Simulation summary

We ran PBEsol+D3(BJ) on wurtzite gallium(III) nitride (at 12 GPa) and found that its atomic volume is 11 A^3/atom. Experiment gives GaN (P63mc) at ambient pressure a volume of 11.52 Å³/atom (diffraction). When MoSi2-type Ti2Pd [I4/mmm] is calculated with r2SCAN, the atomic volume is 16 A^3/atom. In the lab, Ti2Pd (I4/mmm) shows a volume of 16.00 Å³/atom (diffraction). When K4HBr3 [Pm-3m, #221] is calculated with PET-OMAD-S (machine-learned potential) (remark: doubtful: the cell and its end members may not have kept one structure), the mixing enthalpy with respect to Fm-3m KBr and Fm-3m KH is 31.92 meV atom⁻¹. We ran PET-OMAD-S (machine-learned potential) on rock-salt calcium sulphide [Fm-3m, #225] (+2.4% uniaxial deformation along [001]) and found that its atomic volume is 23 A^3/atom. When unstrained CaS (Fm-3m) is measured, the volume is 23.03 Å³/atom (diffraction).